Simulation summary

MoNbTi2O8 (space group C2/m) (-2% biaxial strain in the (010) plane) was studied in SevenNet-0 (machine-learned potential), where its volume equals 11 Å³/atom.

orthorhombic TaMoIrCo$_{5}$ (space group Amm2, #38) (biaxially strained by +1% in the (001) plane) was studied in DFT (PBE), where its lattice constant a equals 4.225 Å, its lattice constant b equals 5.309 Å, its lattice constant c equals 8.947 Å, its density equals 12.64 g/cm³, its mean distance to the nearest neighbour equals 2.526 Å and its shortest distance from Ir to its first shell of neighbours equals 2.491 Å.

Within PET-OMAD-S (machine-learned potential), tetragonal Zn$_{3}$S$_{2}$Se (space group I-4m2, #119) (biaxially strained by -0.5% in the (001) plane) is found to have an energy relative to the unstrained cell of 0.271 meV/atom and a mean in-plane stress, positive in tension of -0.431 GPa.

cubic LiCuZr$_{4}$S$_{8}$ (space group F-43m, #216) was studied in DFT (PBEsol), where its volume equals 20 Å³/atom.

hexagonal silicon carbide (SiC) (space group P-6m2, #187) was studied in DFT (PBE), where its volume equals 9 Å³/atom. Experiment gives SiC (27-layer polytype, R3m) a volume of 10.34 Å³/atom (diffraction).

monoclinic ordered PbS$_{0.875}$Se$_{0.125}$ (space group P2/m, #10) (biaxially strained by -1.5% in the (001) plane) was studied in MACE-MPA-0 (machine-learned potential), where its energy relative to the unstrained cell equals 2.605 meV/atom and its mean in-plane stress, positive in tension equals -1.012 GPa.

Within DFT-LDA, cubic indium arsenide (space group F-43m, #216) (-2.4% (001) biaxial strain, out-of-plane dimension fixed) is found to have a lowest optical phonon at the zone centre (negative if imaginary) of 228.1 cm⁻¹.

cubic ordered Sn$_{0.5}$Ge$_{0.5}$ (space group F-43m, #216) was studied in CHGNet 0.3.0 (machine-learned potential), where its volume equals 30 Å³/atom.

Within PBE+SOC, a freestanding sheet of TaMoTe$_{4}$ is found to have a density of states within about 0.2 eV of the Fermi level of 0.681 states/eV per atom.

4H-zinc sulfide (biaxially strained by -2.25% in the (0001) plane) was studied in Stillinger-Weber (force field) (remark: without LO-TO splitting), where its highest zone-center phonon frequency equals 484 cm-1. In experiments on unstrained ZnS (F-43m), the highest zone-centre phonon is 277 cm⁻¹ (Raman scattering at room temperature).

Within SevenNet-0 (machine-learned potential), orthorhombic LiAgH$_{2}$ (space group Pmn2$_{1}$, #31) is found to have a volume of 10 Å³/atom.

Within RPBE, Co3PdSi8 (space group C2/m) (remark: doubtful: it includes the strain energy of another functional's geometry) is found to have a formation energy of -0.3 eV/atom.

trigonal In$_{4}$PAsSb$_{2}$ (space group P3m1, #156) (biaxially strained by -2.25% in the (0001) plane) was studied in r2SCAN meta-GGA, where its lattice constant a equals 4.333 Å, its lattice constant c equals 14.79 Å, its density equals 5.583 g/cm³, its mean distance to the nearest neighbour equals 2.660 Å, its shortest distance from In to its first shell of neighbours equals 2.557 Å and its longest distance from In to its first shell of neighbours equals 2.834 Å.

rhombohedral CaZnO$_{2}$ (space group R3m, #160) was studied in DFT (PBEsol) (remark: without LO-TO splitting), where its highest zone-center phonon frequency equals 535 cm-1.

A freestanding sheet of WSSe was studied in HSE03, where its ionization energy equals 5.6 eV.

hexagonal ordered GaTe$_{0.5}$Se$_{0.5}$ (space group P-6m2, #187) was studied in PBE+D3(BJ), where its formation energy equals -0.4 eV/atom.